Calculated properties

ordered Ba₀.₅Ca₀.₅TiO₃ (Imm2)
functional: rigid-ion Morse (force field)
remark: doubtful; without LO-TO splitting
highest zone-center phonon: 847 cm⁻¹

Co₄Pd (Cmcm)
functional: SevenNet-l3i5 (machine-learned potential)
remark: without LO-TO splitting
highest zone-center phonon: 291 cm⁻¹

Al3Sb2As (P3m1)
functional: DFT-PBEsol
remark: without LO-TO splitting
highest zone-center phonon: 353 cm⁻¹

BaAl2SnO6 (P4/mmm)
functional: rigid-ion Morse (force field)
remark: without LO-TO splitting
highest zone-center phonon: 847 cm⁻¹

CdZnO2 (P3m1)
functional: DFT-PBEsol
remark: without LO-TO splitting
highest zone-center phonon: 536 cm⁻¹

CsCl-type TlI (Pm-3m)
functional: DFT (LDA)
remark: without LO-TO splitting
highest zone-center phonon: 37 cm⁻¹
measured: zone-centre TO phonon = 52 cm⁻¹ (CsCl type)

ordered Sn₀.₅Ge₀.₅ (C2/m)
functional: PET-OMat-S (machine-learned potential)
remark: without LO-TO splitting
highest zone-center phonon: 165 cm⁻¹

LiI (Fm-3m)
functional: DFT-PBE
remark: without LO-TO splitting
highest zone-center phonon: 120 cm⁻¹
measured: LiI (Fm-3m): highest zone-centre phonon = 144 cm⁻¹ (film, far-infrared transmission)